Formula, Space group, Case, Theory, Remark, Result, measured
ordered Cd₀.₅Hg₀.₅Se, "R3m, rhombohedral", -3% biaxial strain in the (0001) plane, PET-OMAD-S (machine-learned potential), -, elastic strain energy 13.02 meV per atom; mean in-plane stress (negative in compression) -2.470 GPa, -
HfNbW₂Si₄, "Pmm2, orthorhombic", -, SCAN, doubtful: it includes the strain energy of another functional's geometry, formation energy -0.1 eV atom⁻¹, -
Fe₃PtB₄, "Imm2, orthorhombic", -, r2SCAN, -, magnetic moment per atom 0.8 μB/atom, -
Li3Al2, R-3m, "+3.6% biaxial strain in the (11-20) plane, other dimensions held", MACE-MPA-0 (machine-learned potential), -, elastic strain energy 12.62 meV per atom; mean in-plane stress (negative in compression) 3.188 GPa, -
SnCl₄, "P2/c, monoclinic", -, PBE+D3(BJ), -, average electron effective mass 0.76 m_e, -
B2 MnZn, -, -, SevenNet-0 (machine-learned potential), not the ground state, V/N 14 Å³ per atom, volume = 14.47 Å³/atom (diffraction)
Ge4SSe3, Pm, "-3% biaxial strain in the (001) plane, other dimensions held", GLLB-SC, -, calculated bandgap 0.6 eV, "GeS0.25Se0.75 (alloy, Pnma): band gap = 1.27 eV (nanostructure, diffuse reflectance)"
Co9Zn7Sb2As6, Fm-3m, -, PBE, -, V/N 15 Å³ per atom, -
MgZn2Se3, Imm2, -, GLLB-SC, -, average electron effective mass 0.16 m_e, -
Bi₂RuScO₆, "P4/mmm, tetragonal", -, SevenNet-l3i5 (machine-learned potential), -, V/N 13 Å³ per atom, -
Sc3Al2N5, R-3m, -1.5% biaxial strain in the (0001) plane, PET-OMat-S (machine-learned potential), -, elastic strain energy 7.803 meV per atom; mean in-plane stress (negative in compression) -8.310 GPa, -
YAlO₃, "Imma, orthorhombic", -, mBJ, doubtful, hole effective mass (harmonic mean over directions) 1.206 m_e, -
TiO₂, "P3₂21, trigonal", +1.6% biaxial strain in the (0001) plane, GFN1-xTB (tight binding), -, elastic strain energy 1.609 meV per atom; mean in-plane stress (negative in compression) 0.948 GPa, -
Au₉HgSn₂, "C2, monoclinic", "+3% biaxial strain in the (001) plane, other dimensions held", r2SCAN, -, average DOS within approximately ±0.4 eV of the Fermi level 0.291 states/eV per atom; mean in-plane stress (negative in compression) 4.575 GPa, -
GeSc2Te4, Cmme, -, PW91, doubtful: it includes the strain energy of another functional's geometry, formation energy -0.8 eV atom⁻¹, -
Be₂SbTaAs₄, "Pmm2, orthorhombic", -, PBEsol, -, average DOS within approximately ±0.2 eV of the Fermi level 0.422 states/eV per atom, -
Sn₄Ge₃, "C2/m, monoclinic", -, r2SCAN, -, V/N 25 Å³ per atom, -
Cr3VSi4, R3, -, MACE-MPA-0 (machine-learned potential), without LO-TO splitting, ω_max(Γ) 423 cm^-1, -
CuAl, "R-3m, rhombohedral", -, SevenNet-0 (machine-learned potential), -, V/N 14 Å³ per atom, CuAl (C2/m): volume = 14.03 Å³/atom (diffraction)
8H-ZnS, "P6₃mc, hexagonal", -, PBEsol, -, calculated lowest direct band-gap energy E_dir 2.104 eV, band gap = 3.83 eV (8H)
AuGaS₂, "R-3m, rhombohedral", -, PW91, -, average electron effective mass 0.25 m_e, -
Pb₂BiNbO₆, "Amm2, orthorhombic", -, PBEsol, -, V/N 17 Å³ per atom, -
FePt₂Ni, "P4/mmm, tetragonal", -, optB86b-vdW, -, magnetic moment per atom 1.2 μB/atom, -
PdPtSn₈, "C222, orthorhombic", -, PBEsol, -, calculated bandgap 0.0 eV, -
NaS, "Pm-3m, cubic", -, PBE, -, average DOS within approximately ±0.2 eV of the Fermi level 0.934 states/eV per atom; ⟨v_F⟩ 4.786 10⁵ m/s; relative energy vs. the P-62m polymorph 374.6 meV per atom, -
LiMn₂Te₄, "Fd-3m, cubic", spins ferromagnetic, HSEsol, -, calculated bandgap 0.0 eV, -
Sn₄S₃Se₄Te, "P3m1, trigonal", on the lattice of W4S3Se4Te, LDA, -, average DOS within approximately ±0.4 eV of the Fermi level 0.489 states/eV per atom, -
orthorhombic perovskite BaTiO₃, -, -0.5% biaxial strain in the (001) plane, HSE03, -, calculated lowest direct band-gap energy E_dir 4.056 eV, "unstrained BaTiO3 (P4mm): smallest direct gap = 3.05 eV (298 K, optical absorption)"
ordered Hg₀.₅Zn₀.₅S, "Cm, monoclinic", -, GLLB-SC, -, average electron effective mass 0.12 m_e, -
Pt₃S₄, "Fd-3m, cubic", -, PET-OMat-S (machine-learned potential), -, lowest zone-centre optic mode frequency (negative when imaginary) -31.62 cm^-1, -
SnP, "I4mm, tetragonal", -3% biaxial strain in the (001) plane, PBE, -, lowest zone-centre optic mode frequency (negative when imaginary) 236.1 cm^-1, -
EuBi₃, "P4/mmm, tetragonal", -1.5% biaxial strain in the (001) plane, PBEsol, -, V/N 30 Å³ per atom, -